Within PBE0, Mg10Si3O14(OH)4 (Pnn2) is found to have an elastic stiffness c33 of 288 GPa, an elastic stiffness c44 of 89.7 GPa and an elastic stiffness c66 of 89.3 GPa.
geikielite (MgTiO3) was studied in rVV10 (remark: without LO-TO splitting), where its highest-frequency Γ mode without LO–TO splitting equals 687 1/cm. Experimentally, it has a highest zone-centre phonon of 714 cm⁻¹ (powder, 293 K, Raman spectroscopy).